First-principles data

Y₂ZnSi in P2₁/m / r²SCAN / field gradient Vzz (Zn) 1.57 ×10²¹ V/m² / field gradient's asymmetry (Zn) 0.16 / quadrupole coupling size (Zn) 4.63 MHz / highest NQR line (Zn) 1.38 MHz / field gradient Vzz (Si) -0.65 ×10²¹ V/m² / field gradient's asymmetry (Si) 0.43
BaTh(PO4)2 in C2/c / r²SCAN shifted to the HSE06 gap / refractive index at long wavelengths 1.73 / electronic permittivity 3.00 / refractive index at 589 nm 1.75 / birefringence at long wavelengths 0.028 / birefringence at 589 nm 0.030 / Abbe number 73
Cr5Pt3 in Cmmm / r²SCAN / interband ε2 (3 eV) 21 / interband ε2 (5 eV) 7.5
Tm₃Cu₄Ge₄ in Immm / r²SCAN / volume 16.9 Å³/atom; vs lab value: volume = 17.05 Å³/atom (diffraction)
NiV₃(PO₄)₆ in P1 / r²SCAN+U / magnetisation 0.028 T
Zr₂AsSe₆ in C2/m / r²SCAN+rVV10 / plasma frequency 1.87 eV / rms Fermi velocity 2.79 ×10⁵ m/s / resistivity times mean free path 42.8 ×10⁻¹⁶ Ω m² / lowest plasma frequency 1.19 eV / highest plasma frequency 2.52 eV / resistivity times mean free path along best axis 25.8 ×10⁻¹⁶ Ω m²
MgAuZn₂ in Pmmn / r²SCAN / colour CIELAB (L*) 85 / colour CIELAB (a*) 0.00 / colour CIELAB (b*) -5 / colour CIELAB (C*) 5
Y₂Zn₇Al in P4̄m2 / r²SCAN / states at the Fermi level per eV per atom of its element (Y 4d) 1.11 / states at the Fermi level per eV per atom of its element (Zn 3d) 0.011 / states at the Fermi level per eV per atom of its element (Al 3p) 0.31
LaPdGe in P6̄m2 / r²SCAN / width of hyperbolic range 0.00 eV / mean interband ε2 from 800 to 2500 nm 20
orthorhombic Ga2Se3 in Imm2 / r²SCAN+rVV10 / mean Bader charge (Ga) 1.06 e / mean Bader charge (Se) -0.71 e
RbNiVO₄ in R3̄ / r²SCAN+U / mean Bader charge (Rb) 0.87 e / mean Bader charge (Ni) 1.39 e / mean Bader charge (V) 2.26 e / mean Bader charge (O) -1.13 e
MgZnGa₆ in P4/mmm / r²SCAN / interband ε2 (3 eV) 6.1 / interband ε2 (5 eV) 1.2
Y₄HfCo₅ in P4/mmm / r²SCAN / resistivity times mean free path along worst axis 57.2 ×10⁻¹⁶ Ω m²
Mg8Sn2Bi in C2/m / r²SCAN / formation energy -0.10 eV/atom
V₂O₃F in C2 / r²SCAN+U / effective density of valence states at 300 K 7.8e+20 per cm³ / distance to the next valence band of its spin 0.02 eV / distance to the valence top of the other spin 1.81 eV
CuGaSn in R-3m / r²SCAN / states at Fermi level with spin-orbit coupling 0.33 per eV per atom
double perovskite La₂ZnPtO₆ / r²SCAN / mean Bader charge (La) 2.17 e / mean Bader charge (Zn) 1.39 e / mean Bader charge (Pt) 1.52 e / mean Bader charge (O) -1.21 e
Sr2Cu4InGa3 in P-4m2 / r²SCAN / interband ε2 (3 eV) 5.2 / interband ε2 (5 eV) 5.3
NpTe₂ in P4/nmm / r²SCAN+rVV10 / density 9.09 g/cm³
Rb₃Y₃TiS₈ in R3̄m / HSE / calculated least direct gap 2.26 eV / calculated band gap with spin-orbit coupling 2.22 eV
CH₃Cl₃Te in P2₁/c / r²SCAN+rVV10 / distance to the next valence band 0.07 eV
CaNiAg in Imma / r²SCAN / permittivity at 633 nm (ε1) -3.7 / permittivity at 633 nm (ε2) 17
Ba2Pd3Sn5 in Ibam / r²SCAN / calculated band gap with spin-orbit coupling 0.00 eV
OsOF₅ in Pna2₁ / r²SCAN+rVV10 / Curie temperature 3.7 K / mean field temperature 5.2 K / Curie Weiss temperature 5.2 K / magnon bandwidth 4.5 meV / spin wave stiffness 9.1 meV Å² / exchange stiffness 0.04 pJ/m
NaTl₂ in I4/mmm / r²SCAN / volume 28.0 Å³/atom
HfTiZn₄ in F4̄3m / r²SCAN / interband ε2 (0.5 eV) 78 / interband ε2 (0.75 eV) 50 / interband ε2 (1 eV) 35 / interband ε2 (1.25 eV) 27 / interband ε2 (1.5 eV) 28 / interband ε2 (2 eV) 19
La3Cu9Ga2 in Immm / r²SCAN / permittivity at 633 nm (ε1) -8.9 / permittivity at 633 nm (ε2) 17
PdSnAs2 in C2/m / r²SCAN / absorption of a small sphere in water (400 to 700 nm) 12 μm²/μm³ / absorption of a small sphere in water (700 to 1350 nm) 4.2 μm²/μm³
Ca2ZnRhO6 in P21/c / r²SCAN / elastic constant (C46) 2.0 GPa
Fr₂NaGaF₆ in R3̄m / r²SCAN / mean electron effective mass 0.42 m_e
La₄O₄Te₃ in Amm2 / r²SCAN / mean Bader basin volume (La) 20.5 Å³ / mean Bader basin volume (O) 15.1 Å³ / mean Bader basin volume (Te) 38.8 Å³
MnInTiSe3 in P21/m / r²SCAN / bulk over shear modulus 1.67 / longitudinal sound speed 3.16 km/s / transverse sound speed 1.82 km/s / mean sound speed 2.02 km/s / Debye temperature 211 K / minimum lattice thermal conductivity 0.46 W/(m K)